DFT results

Task: estimate the PBEsol result for Au9In2Sn (space group #164).
Answer: formation energy per atom -0.11 eV atom⁻¹

Q: What does PBE give for YHf2Zr (space group #187) (remark: doubtful: it includes the strain energy of another functional's geometry)?
A: The formation energy per atom is 0.09 eV atom⁻¹.

Q: What does PET-OMat-S (machine-learned potential) give for ordered In0.6Ga0.4N (space group #8)?
A: The formation energy per atom is -0.15 eV atom⁻¹.

Q: What does AM05 give for Ta3Nb3CN5 (space group P4mm) (remark: doubtful: it includes the strain energy of another functional's geometry)?
A: The formation energy per atom is -1.18 eV atom⁻¹.

Q: What does PET-OMat-S (machine-learned potential) give for Co3Au3Sn2 (space group #38) (remark: doubtful: it relaxed to a cell whose proportions differ from the given one's by over 8%)?
A: The formation energy per atom is 0.16 eV atom⁻¹.

Task: estimate the PBEsol result for Cu2BrI (space group R3m).
Answer: formation energy per atom -0.29 eV atom⁻¹

Q: What does PBEsol give for Y3AlN4 (space group #215) (remark: doubtful: it includes the strain energy of another functional's geometry)?
A: The formation energy per atom is -1.37 eV atom⁻¹.

Task: estimate the LDA result for Ir2NiSi6 (space group #164).
Answer: formation energy per atom -0.52 eV atom⁻¹

Q: What does PBE give for AuCu2Sn (space group #40) (remark: doubtful: it includes the strain energy of another functional's geometry)?
A: The formation energy per atom is 0.01 eV atom⁻¹.

Q: What does PBEsol+D3(BJ) give for Ag2AlGaTe4 (space group #82)?
A: The formation energy per atom is -0.17 eV atom⁻¹.

Task: estimate the MACE-MPA-0 (machine-learned potential) result for Co4ZnGe3 (space group #146).
Answer: formation energy per atom -0.17 eV atom⁻¹

Task: estimate the LDA result for PZT 50/50 (space group #99).
Answer: formation energy per atom -2.76 eV atom⁻¹

Task: estimate the SCAN result for ordered ZnSe0.5Te0.5 (space group #156).
Answer: formation energy per atom -0.60 eV atom⁻¹

Task: estimate the PBE result for LiPt2S3 (space group #166) (remark: doubtful: it includes the strain energy of another functional's geometry).
Answer: formation energy per atom -0.57 eV atom⁻¹

Task: estimate the PBE+U result for K2Cr4O9 (space group #84).
Answer: formation energy per atom -1.93 eV atom⁻¹

Q: What does r²SCAN give for α-quartz silica?
A: The formation energy per atom is -3.06 eV atom⁻¹.
Measurements on it find a formation enthalpy of -910.9 kJ/mol (298 K, Kubaschewski thermochemical tables).

Task: estimate the r2SCAN+rVV10 result for CdHgZn3S5 (space group R3m) (remark: doubtful: it includes the strain energy of another functional's geometry).
Answer: formation energy per atom -0.78 eV atom⁻¹

Task: estimate the PBEsol result for HfNb2V3N6 (space group #156) (remark: doubtful: it includes the strain energy of another functional's geometry).
Answer: formation energy per atom -1.33 eV atom⁻¹

Q: What does optB86b-vdW give for InB5P6 (space group #38) (remark: doubtful: it includes the strain energy of another functional's geometry)?
A: The formation energy per atom is 0.26 eV atom⁻¹.

Task: estimate the r²SCAN result for CsKH6SnO6 (space group #146).
Answer: formation energy per atom -1.44 eV atom⁻¹

Q: What does PBE give for MnCuTe2 (space group #164)?
A: The formation energy per atom is -0.06 eV atom⁻¹.

Task: estimate the PET-OMat-S (machine-learned potential) result for CuBiSe2 (space group #166).
Answer: formation energy per atom -0.17 eV atom⁻¹
In the lab, CuBiSe2 (phase not stated) shows a formation enthalpy of -0.2744 eV/atom (298 K, EMF).

Q: What does PBE give for DyMo2Co10 (space group #71)?
A: The formation energy per atom is -0.04 eV atom⁻¹.

Task: estimate the rVV10 result for PbSiSb2 (space group #160).
Answer: formation energy per atom 0.27 eV atom⁻¹

Q: What does rev-vdW-DF2 give for HfTiSe2Te2 (space group #156)?
A: The formation energy per atom is -1.09 eV atom⁻¹.

Q: What does PET-OMAD-S (machine-learned potential) give for HgTe5 (space group #53)?
A: The formation energy per atom is 0.10 eV atom⁻¹.

Q: What does MACE-MPA-0 (machine-learned potential) give for Ti2InN (space group P63/mmc)?
A: The formation energy per atom is -1.12 eV atom⁻¹.

Q: What does r2SCAN+rVV10 give for AgBiSCl2 (space group #63) (remark: doubtful: it includes the strain energy of another functional's geometry)?
A: The formation energy per atom is -0.81 eV atom⁻¹.

Q: What does PBE give for NaBSe2 (space group #38)?
A: The formation energy per atom is -0.41 eV atom⁻¹.

Task: estimate the LDA result for hexagonal gallium telluride (space group #194).
Answer: formation energy per atom -0.29 eV atom⁻¹
Measurements on GaTe (C2/m) find a formation enthalpy of -78 kJ/mol (298 K, calorimetry).

Q: What does PBEsol give for Nb2S5 (space group #12)?
A: The formation energy per atom is -0.64 eV atom⁻¹.

Task: estimate the PBEsol result for yttrium hexaboride (space group #221).
Answer: formation energy per atom -0.40 eV atom⁻¹